DFT results

NiPt2Si6 [P-3m1, trigonal] | DFT-LDA | average volume per atom: 14.9 Å^3/atom
ordered CsAuBr2.5Cl0.5 [Fmm2, orthorhombic], +3% equibiaxial strain in (001) | GGA-PBE | distance from Cs to its farthest first-shell neighbor: 4.183 angstrom | out-of-plane strain ε_⊥ for the (001) orientation: -1.529 %
NiCo2Fe [P3m1, trigonal] | r²SCAN | magnetization M: 1.76 Bohr magnetons per atom
AuGaO2 [P3m1] | GGA-PBE | average v_F: 1.289 10⁵ m/s
rhombohedral NbKO3 [R3m, rhombohedral], +1% uniaxial strain parallel to [11-20] | MACE-MPA-0 (machine-learned potential) | average volume per atom: 13.8 Å^3/atom [measured: unstrained NbKO3 (P4mm): volume 12.98 Å³/atom (diffraction)]
ordered Ga0.5Al0.5P0.875As0.125 [P3m1, trigonal], +1% uniaxial strain parallel to [0001] | PBE+D3 | harmonic mean of the directional hole effective masses: 0.280 mₑ
CrCdSe2 [R3m, rhombohedral], +2% strain along [11-20], no Poisson relaxation | SevenNet-0 (machine-learned potential) | energy relative to the unstrained structure: 1.745 meV atom⁻¹ | longitudinal stress in uniaxial tension (+) or compression (−): 1.022 GPa
spinel Co3S4 | GGA-PBE | ΔE_f: -0.53 eV per atom [measured: formation enthalpy -359.2 kJ/mol (298 K)]
SnPbRb2I6 [P4/mmm, tetragonal], keeping the Cs2PbSnI6 lattice | PET-MAD-S 1.6 (machine-learned potential) (remark: without LO-TO splitting) | maximum zone-center phonon frequency (no LO-TO splitting): 122 1/cm
ordered W0.5Mo0.5SSe [P-6m2, hexagonal], (0001) in-plane biaxial strain of +3%, no out-of-plane cell relaxation | PBE+D3(BJ) | lowest Γ-point phonon frequency excluding acoustic modes (imaginary reported as negative): 27.10 1/cm
Ga2B3N3As2 [Cm, monoclinic] | MACE-MPA-0 (machine-learned potential) | average volume per atom: 11.3 Å^3/atom
ordered Zr0.25Hf0.75O2 [I-42d, tetragonal] | MACE-MPA-0 (machine-learned potential) | K_0: 162 GPa